Calculations on GaSb (gallium antimonide) with LDA yield a calculated bandgap of 0.00 eV. Experiment gives it a band gap of 0.8 eV (80 K, optical absorption edge).

Calculations on TiAg3 (Pmmn) with LDA yield a calculated bandgap of 0.00 eV.

Calculations on CdZn5Se6 (R3) with LDA (VWN) yield a calculated bandgap of 0.88 eV. As measured, CdZn5Se6 (alloy, F-43m) has a band gap of 2.43 eV (295 K, free-exciton photoluminescence).

Calculations on NbMoC2 (P63/mmc) with r²SCAN yield a calculated bandgap of 0.00 eV.

Calculations on Ni₈N (Fm3̄m, No. 225) with HSE06 yield a calculated bandgap of 0.00 eV.

With r²SCAN, we obtain for Cr₂Mn₃Al (P4/mmm, No. 123) a calculated bandgap of 0.00 eV.

With HSE03, we obtain for ZrVPt₄Ga₂ (P6̄m2, No. 187) ((1,1) superlattice) a calculated bandgap of 0.00 eV.

Calculations on KBaSb (P6₃/mmc, No. 194) with HSEsol yield a calculated bandgap of 0.73 eV.

With HISS, we obtain for Ba₂SnPbO₆ (P4/mmm, No. 123) ((2,2) superlattice) (remark: doubtful) a calculated bandgap of 1.06 eV.

With AM05, we obtain for ZrPdCuIn (P4₂/mmc, No. 131) a calculated bandgap of 0.00 eV.

Calculations on InAl₂GaAsPSb₂ (P1, No. 1) ((2,2) superlattice) with HSE06 yield a calculated bandgap of 1.65 eV.

Calculations on La2Ni4InPb (P2/m) (2 + 2 superlattice) with r²SCAN yield a calculated bandgap of 0.00 eV.

With r²SCAN, we obtain for Sr₂Mg₄CuAu (Amm2, No. 38) ((1,1) superlattice) a calculated bandgap of 0.00 eV.

With DD-RSH-CAM, we obtain for scheelite-type zirconium silicate a calculated bandgap of 7.33 eV. Measurements on ZrSiO4 (amorphous) find a band gap of 6.0 eV.

Calculations on orthorhombic lanthanum tantalate with evGW0@r2SCAN yield a calculated bandgap of 5.57 eV.

Calculations on KNaCd₂Sb₂ (P3̄m1, No. 164) with HSE06 yield a calculated bandgap of 0.56 eV.